Crystal, Symmetry, Functional, Remark, ΔH_f [eV per atom], experiment
MgZnSi, "P-62m, #189", HSE06, -, 0.08, -
SrRhAl4Si2, "P4/mmm, #123", HSE06, -, -0.62, -
LaYTe2N6, "Amm2, #38", PET-OMAD-S (machine-learned potential), -, 0.15, -
Sc3N2, R-3m, r2SCAN+SOC, doubtful: it includes the strain energy of another functional's geometry, -1.74, -
Ta2Ru, "P-3m1, #164", r2SCAN+SOC, doubtful: it includes the strain energy of another functional's geometry, -0.33, -
TaMoIrPt, "Pmmm, #47", optB88-vdW, -, -0.52, -
LiZn2AlS4, "I-42m, #121", optB88-vdW, doubtful: it includes the strain energy of another functional's geometry, -1.23, -
HgZn3SeTe2S, "Pm, #6", PBEsol, -, -0.44, -
PtAuAgZn, P4mm, vdW-DF3-opt2, -, -0.24, -
Sr4O3, "P-43m, #215", HSE06, -, -2.18, -
Al4PAs2Sb, "I-42m, #121", LDA, doubtful: it includes the strain energy of another functional's geometry, -0.40, -
Li2HgS2, I4/mmm, r2SCAN, -, -0.91, -
Cd2Hg2ZnSTe4, "Cm, #8", LDA, doubtful: it includes the strain energy of another functional's geometry, -0.29, -
molybdenum tetraboride (MoB4), "P63/mmc, #194", HSE06, -, -0.27, -
CsRbOsO2F4, Cm, r2SCAN, -, -2.24, -
TiAgAl2, "P-6m2, #187", r2SCAN, -, -0.22, -
Cu2FeBr4, I-42m, MACE-MPA-0 (machine-learned potential), -, -0.46, -
MgHg2Zn3S6, "Cm, #8", r2SCAN+rVV10, -, -0.87, -
RbCd4P2As, "R-3m, #166", PBEsol+D3(BJ), -, -0.16, -
W6PtAg, "Pm-3, #200", PBEsol, -, 0.25, -
Ta3TiV2C6, P3m1, PBEsol, -, -0.65, -
In4P3Te, "Pm-3m, #221", HSE06, doubtful: it includes the strain energy of another functional's geometry, -0.01, -
barium metavanadate (BaV2O6), "C2/m, #12", PBEsol, -, -2.62, "BaV2O6 (C222): formation enthalpy -2280 kJ/mol (298 K, thermochemical tables)"
Ca2ZnGa, Fm-3m, PET-OMat-S (machine-learned potential), -, -0.36, -